Simulation summary

Crystal  Space group  System  Theory  Calculated E_g [eV]  measured
Zn6S3SeTe2  Cm, no. 8  -  PBE0  2.30  -
AlPSnS  P3m1  -  LDA (VWN)  0.91  -
Y3Ge7  Cmmm, no. 65  -  r²SCAN  0.00  -
Ni3P  P6_322, no. 182  -  vdW-DF3-opt2  0.00  Ni3P (I-4): band gap = 0 eV (a metal, no gap)
LuKO2  P6_3/mmc, no. 194  at 10 gigapascals  r²SCAN  4.27  -
Ag3Te6BrCl2  P1, no. 1  at 3 gigapascals  GGA-PBEsol  0.00  -
6H-ZnS  -  +1.5% axial strain in the [11-20] direction  HSE  3.28  unstrained ZnS (6H, P63mc): band gap = 3.84 eV
Al3Zr2  Fdd2, no. 43  -  HSE12s  0.00  -
HgZn5S5Se  P3m1  -  HLE17  1.91  -
ordered Hf0.5Ti0.5Rh3  P4/mmm, no. 123  ε_biax = +1.2% in the (001) plane  PBEsol+DMFT  0.00  -
Ga2MgO4  R3m, no. 160  -  HSE  4.35  -
HfBa2O4  I4/mmm, no. 139  -  HSE06@PBE  4.97  -
SnAg3Pt4  I4/mmm, no. 139  ε_biax = +2.4% in the (110) plane  r²SCAN  0.00  -
Mg3Pb4S7  R-3m  -  HSE  0.45  -
GeSb6S10  R-3m  at 1 GPa  rev-vdW-DF2  0.20  -
VClBr3  Pmn2_1, no. 31  -  rev-vdW-DF2  0.00  -
BiPbAsO5  P-1, no. 2  -  HISS  4.92  -
Hf4GaSe8  F-43m  on the lattice of Hf4GaS8  HSE  0.00  -
AgCoTi6  I4/mmm, no. 139  -  HSE03  0.00  -
CaCoS2O8  C2/m  +0.5% uniaxial strain along [100]  evGW@r²SCAN  7.99  -
ReNi5Al  P4/mmm  -  rev-vdW-DF2  0.00  -
In2Zr3  R-3m, no. 166  -  r²SCAN  0.00  -
TiTaFeCo  F-43m  -1% biaxial strain in the (001) plane  DFT-LDA  0.00  -
Pd4CaO8  R-3m, no. 166  (0001)-plane biaxial strain: +3%, cell clamped out of plane  DFT-LDA  0.00  -
V2SSe3  Pmn21  +3% biaxial strain in the (001) plane, other dimensions held  HSE  0.00  -
rhombohedral perovskite AlBiO3  -  -  TASK  4.14  -
Nb5Se4  I4/m, no. 87  -  HSE  0.00  band gap = 0 eV (a metal, no gap)
GaYN2  C2/m, no. 12  -  r²SCAN  2.02  -
Y5Ti3N8  I4/mmm  C2/m order with 58% unlike pairs  r²SCAN  0.00  -
Bi2MnPb3O9  P-3m1, no. 164  -  HSE  0.00  -
ordered Zr0.75Ti0.25Se2  P-43m, no. 215  -  LAK  0.63  -
TlInH6  Fm-3m, no. 225  -  r²SCAN+rVV10  0.00  -